DFT results

Within r2SCAN, BaCa2PN (space group P6_3/mmc) is found to have a density of 3.69 g/cm³, an energy above competing phases of 69 meV/atom and a cohesive energy of 3.96 eV/atom.

Mg2HgZn2Se5 (space group I-4m2) was studied in r2SCAN+rVV10, where its calculated least direct gap equals 1.39 eV.

Si3N4 (space group P6_3/m) was studied in HSE06, where its calculated least direct gap equals 5.55 eV. Measurements on Si3N4 (cubic spinel, Fd-3m) find a band gap of 4.8 eV (powder, soft X-ray absorption and emission spectroscopy).

CoMn2N3 (space group P-3m1) was studied in r2SCAN, where its energy of formation equals -0.30 eV/atom.